Simulation summary

Formula & Space group & Case & Functional & Remark & Result & expt. \\
\hline
Pb4Sn4Se3Te5 & Cm & - & HISS & - & theoretical widest gap near the Fermi level 0.706 eV; theoretical gap between filled and empty levels 0.706 eV & - \\
Al1 Li1 P2 S6 & C2/c & 2D form, number of layers: 2 & PET-OMat-S+D3(BJ) (machine-learned potential) & - & cleavage energy 0.3 J/m2 & - \\
Ag2 B1 Ga1 S4 & I-4 & (100)-oriented surface, 5.5 Å slab & DFT (PBEsol) & - & electron affinity 4.1 eV & - \\
Mo1 Sn1 Te4 & P-6m2 & neutral tin monovacancy, calculated in a cell of 24 atoms & rVV10 & - & density of states within about 0.4 eV of the Fermi level 0.526 states/eV per atom & - \\
Al1 Cu1 Ti4 & P4/mmm & neutral aluminum antisite on the copper site, calculated in a cell of 24 atoms & DFT (r2SCAN) & - & density of states within about 0.4 eV of the Fermi level 0.838 states/eV per atom & - \\
Zn4S3Te & R3m & (11-20) surface, 3.9 Å film & DFT (PBEsol) & - & ionization potential 5.9 eV & - \\
Ti3Zr2C2N3 & C2/m & - & DFT (r2SCAN) & - & density of states within about 0.4 eV of the Fermi level 0.316 states/eV per atom & - \\
Ag3PSe4 & Pmn21 & S substituting for Se (site 1 of 3), 1 in 16 & DFT (r2SCAN) & - & substitution energy -0.2 eV & - \\
Hf2 Zn3 & Cmcm & (001)-oriented surface, 6.3 Å slab & DFT (r2SCAN) & - & surface energy 1.8 J/m2 & - \\
Ca4 F4 S1 Te1 & Cmmm & - & hybrid DFT (HSE06) & - & volume 18 Å³/atom & - \\
Au3 Co1 Cu2 Sn6 & C2/m & - & r²SCAN+rVV10 & - & density of states within about 0.4 eV of the Fermi level 0.371 states/eV per atom & - \\
Fe1 N6 Ti5 & C2/m & neutral iron antisite on the titanium site (site 3 of 3), supercell size: 36 atoms, reference: pure elements & DFT (PBEsol) & not the ground state & formation energy 4.2 eV & - \\
B1 Rb1 S2 & R-3c & - & hybrid DFT (HSE06) & - & lattice constant a 16.04 Å; lattice constant c 9.160 Å; density 2.349 g/cm³; mean distance to the nearest neighbour 2.188 Å; shortest distance between two atoms 1.769 Å & a = 15.813, c = 8.804 Å (diffraction) \\
Hf1 Mn2 P2 & I4/mmm & (100)-oriented surface, 7.6 Å slab & DFT-LDA & - & magnetic moment 0.2 μB/atom & - \\
Al1 Ir2 Mg3 Y3 & P31m & - & HISS & - & density of states within about 0.4 eV of the Fermi level 0.473 states/eV per atom & - \\
Cd3 Mg3 S2 Se4 & P3m1 & aluminum atom occupying a cadmium lattice site (next to 3 S and 1 Se), on 1 of 12 sublattice sites & PET-OMat-S (machine-learned potential) & - & substitution energy 0.0 eV & - \\
Au2 Se4 Si1 Sr1 & I222 & (010)-oriented surface, 11.6 Å slab & GW (G0W0 from PBEsol) & - & theoretical band gap 2.6 eV & - \\
Au4 Ga1 Ge3 La2 & C222 & tin atom occupying a germanium lattice site (4-fold site), on 1 of 9 sublattice sites & hybrid DFT (HSE06) & - & density of states within about 0.4 eV of the Fermi level 0.292 states/eV per atom & - \\
Br2 K1 Na3 O1 & Immm & - & DFT (PBEsol) & doubtful & mean electronic relative permittivity 2.977; long-wavelength refractive index (mean over directions) 1.726 & - \\
Ba1 Ca1 O10 Ru3 & Cm & - & DFT (PBEsol) & - & density of states within about 0.4 eV of the Fermi level 0.573 states/eV per atom; spin polarisation near the Fermi level 2.26 %; largest spin moment on one atom 0.174 μB & - \\
Pt1 Rh4 Ta5 & P4/mmm & (110)-oriented surface, 4.0 Å slab & hybrid DFT (HSE06) & - & theoretical band gap 0.0 eV & - \\
Ag1 Ca3 In2 & P4/mmm & - & hybrid DFT (HSE06) & doubtful: it includes the strain energy of another functional's geometry & formation energy -0.4 eV/atom & - \\
ordered PbS0.125Te0.875 & P-1 & indium atom occupying a lead lattice site (site 2 of 4), on 1 of 16 sublattice sites & DFT (r2SCAN) & - & substitution energy 0.5 eV & - \\
Ag3 Sn1 & I4/mmm & (100)-oriented surface, 4.2 Å slab & MS0 & doubtful: the k-mesh, or the interpolation on it, may be too coarse & density of states within about 0.2 eV of the Fermi level 0.470 states/eV per atom & - \\
Pb5 S6 Sn1 & C2/m & (010)-oriented surface, 6.2 Å slab & DFT (r2SCAN) & - & mean distance to the nearest neighbour 2.792 Å; distance between the film's outermost nuclei 3.945 Å; shortest distance between two atoms 2.649 Å & - \\
Ge2 Mo1 Si6 W3 & C2/m & aluminum atom occupying a germanium lattice site, dopant: Al, 16.7% & SOGGA & - & density of states within about 0.4 eV of the Fermi level 0.189 states/eV per atom & - \\
Ga7PAs2Sb4 & Cm & Si substituting for As (site 2 of 2), 1 in 6 & DFT (PBEsol) & - & theoretical gap between filled and empty levels 0.000 eV & - \\
MgZnTe2 & I-42d & (110) surface, 6.7 Å film & PBEsol+D3(BJ) & - & electron affinity 3.5 eV & - \\
Bi1 In2 Sb1 Te6 & Pm & 2D form, number of layers: 2 & r²SCAN+D3(BJ) & - & mean distance to the nearest neighbour 2.954 Å; height between the outermost atoms 17.43 Å; mean spacing of the layers 10.26 Å & - \\
Mg1 Se2 Te6 Zn7 & Cm & copper atom occupying a zinc lattice site (site 6 of 7), on 1 of 14 sublattice sites & hybrid DFT (HSE06) & - & theoretical widest gap near the Fermi level 1.905 eV; theoretical gap between filled and empty levels 0.000 eV & - \\
CaMgSbI & R-3m & - & DFT-LDA & - & hole mass (harmonic mean over directions) 0.404 m_e & - \\
Cr1 Ni5 & P-62m & palladium atom occupying a nickel lattice site (next to 3 Cr and 9 Ni), on 1 of 30 sublattice sites & BEEF-vdW & - & density of states within about 0.4 eV of the Fermi level 1.646 states/eV per atom; spin polarisation near the Fermi level 20.48 %; net spin moment of the cell 12.84 μB; largest spin moment on one atom 1.700 μB & - \\